DFT results

| formula | symmetry | system | method | volume [Å³/atom] | expt. |
|---|---|---|---|---|---|
| CuGa$_2$Hf$_4$Zn | R$\bar{3}$m | - | DFT-r2SCAN | 17.5 | - |
| CGaNbTa | Pm | 1:1 superlattice | DFT-r2SCAN | 14.3 | - |
| Hf$_2$S$_7$Sn$_2$Te | Cm | - | r2SCAN+D3(BJ) | 24.1 | - |
| LuScSe$_2$ | P$\bar{3}$m1 | 4:4 superlattice | PET-MAD-S 1.6 (machine-learned potential) | 21.3 | - |
| AlB$_2$Cu$_2$ | Cmmm | - | DFT-PBEsol | 10.4 | - |
| BCRu$_2$ | P$\bar{6}$m2 | 2:2 superlattice | DFT-r2SCAN | 9.9 | - |
| AlScZr | P3m1 | 4:4 superlattice | DFT-PBEsol | 20.3 | - |
| Nb$_2$SSe | Pmm2 | 4:4 superlattice | DFT-r2SCAN | 16.7 | - |
| In$_2$Rh | Fm$\bar{3}$m | - | DFT-PBEsol | 20.7 | - |
| Y2Si3Ge3 | C2/m | 2 + 2 superlattice | PET-OMAD-S (machine-learned potential) | 19.2 | - |
| AgAlGaHgO$_4$ | P$\bar{6}$m2 | 2:2 superlattice | DFT-PBEsol | 12.0 | - |
| Ni$_2$Pd | P$\bar{3}$m1 | - | MACE-MPA-0 (machine-learned potential) | 12.6 | - |
| Cr$_4$NbV | F$\bar{4}$3m | 1:1 superlattice | DFT-r2SCAN | 13.0 | - |
| ZrCuSi | Pnma | - | DFT-r2SCAN | 15.4 | - |
| CdTi | P4/nmm | - | DFT-PBEsol | 18.2 | volume 18.88 Å³/atom (diffraction) |
| MgSnSbAs | Cc | - | DFT-PBEsol | 30.8 | - |